First-principles data

r²SCAN+D3(BJ)-ATM run on potassium aluminum fluoride (K₂AlF₆) (P3̄m1), (112̄0) face, 11.2 Å thick film finished: surface energy γ = 0.5 J m⁻²
r²SCAN+SOC run on Hf2ZrNbN4 (Pmm2), neutral Hf vacancy (site 1 of 2), 32-atom cell, from the pure elements (remark: doubtful: it includes the strain energy of another functional's geometry) finished: defect formation enthalpy ΔH_f = 2.0 eV
PBEsol+DMFT run on (010) intermetallic MnFe₇ surface (Cmmm), 3.9 Å thick film finished: max. long-lived d moment (PM state) = 2.081 μB, max. instantaneous d moment = 2.525 μB
r²SCAN-L run on intermetallic AuCu₄Sn (F4̄3m), Ga incorporated on the Sn sublattice, 1 out of 4 finished: electronic DOS in a window of about ±0.4 eV centered on the Fermi energy = 0.370 states/eV per atom
HSE06 run on wurtzite-derived Mg₂PN₃, Fe incorporated on the P sublattice, 1 out of 6 (remark: doubtful: the run may have ended in a false, metastable or unconverged electronic or spin state) finished: calculated maximum gap around the Fermi energy = 2.834 eV, calculated occupied-unoccupied gap = 2.834 eV, net spin magnetisation per cell = 1 μB, maximum atom-resolved spin moment = 0.837 μB [experimental value: undoped Mg2PN3 (Cmc21): band gap 5.3 eV (powder, N K-edge X-ray emission and absorption spectroscopy)]
PBEsol run on MAX-phase Ti₂GaN, W incorporated on the Ti sublattice, 1 out of 16 finished: substitution energy E_sub = 2.2 eV
HISS run on yttrium vanadium oxide (Y₂VO₅) (C2/c) (remark: doubtful) finished: calculated maximum gap around the Fermi energy = 4.038 eV
HSE06 run on potassium scandium tantalum oxide (K₃ScTa₂O₉) (P3̄m1), W incorporated on the Ta sublattice, 1 out of 6 (remark: doubtful: it includes the strain energy of another functional's geometry) finished: substitution energy E_sub = -0.1 eV
HSE06 run on mercury zinc telluride (Hg₂ZnTe₃) (P3m1) finished: calculated electronic band gap = 0.4 eV
r²SCAN+SOC run on HgZn4SeTe4 (R3m) (remark: doubtful: the gap is so narrow that the bands may be crossed or inverted) finished: calculated direct gap E_g,dir = 0.135 eV
HSE06 run on ScSe2, (001) film, about 10 Å thick finished: IP = 5.7 eV
r2SCAN run on (100) Pb₃Sn₂Se₂Te₃ surface (C2/m), 12.8 Å thick film finished: ⟨d_NN⟩ = 2.944 angstrom, slab thickness between the outermost nuclei = 12.23 angstrom, minimum atomic pair distance r_min = 2.827 angstrom
LDA run on NbSe₂I₂ (C2/m), sheet, 1-layer finished: IP = 5.4 eV
HSE06+D3(BJ) run on palladium fluoride (PdF₅) (C2/c), neutral H at an interstitial site, 36-atom supercell finished: electronic DOS in a window of about ±0.4 eV centered on the Fermi energy = 0.378 states/eV per atom
r²SCAN+SOC run on molybdenum germanide (Mo₅Ge₃) (C2/c), Zn incorporated on the Ge sublattice (next to 10 Mo), 1 out of 12 finished: electronic DOS in a window of about ±0.4 eV centered on the Fermi energy = 0.574 states/eV per atom
HSE06 run on intermetallic Cu₈Al₃ (C2/m) finished: electronic DOS in a window of about ±0.4 eV centered on the Fermi energy = 0.219 states/eV per atom
PET-OMat-S (machine-learned potential) run on lanthanum rhodium nickel phosphide (LaRhNiP₂) (Cmme), Co incorporated on the Ni sublattice, 1 out of 6 finished: substitution energy E_sub = -0.1 eV
r2SCAN run on (101) intermetallic Ir₄CuAl₅ surface (P4/mmm), 8.8 Å thick film finished: electronic DOS in a window of about ±0.2 eV centered on the Fermi energy = 0.421 states/eV per atom
SOGGA run on (110) Sc₅Sb₄S surface (I4/mmm), 8.6 Å thick film (remark: doubtful: it includes the strain energy of another functional's geometry) finished: surface energy γ = 0.6 J m⁻²
SevenNet-l3i5 (machine-learned potential) run on intermetallic CaAg₆Al₆ (C2/m), In incorporated on the Ag sublattice (site 3 of 3), 1 out of 12 finished: substitution energy E_sub = 0.6 eV
HSE12s run on Sb₆S₄Se₂Te₃ (Cm), sheet, 1-layer finished: calculated direct gap E_g,dir = 1.139 eV, directionally averaged hole effective mass (harmonic mean) = 0.355 mₑ
r²SCAN+SOC run on (001) intermetallic BaPdIn surface (P2₁3), 10.7 Å thick film finished: calculated electronic band gap = 0.0 eV
HSE06 run on MgFeRhPt (F-43m) finished: net magnetization = 1.2 μ_B/atom
BEEF-vdW run on BaIr (P63/mmc), Pd substituting for Ir (site 1 of 2), 1 in 16 finished: electronic DOS in a window of about ±0.4 eV centered on the Fermi energy = 1.134 states/eV per atom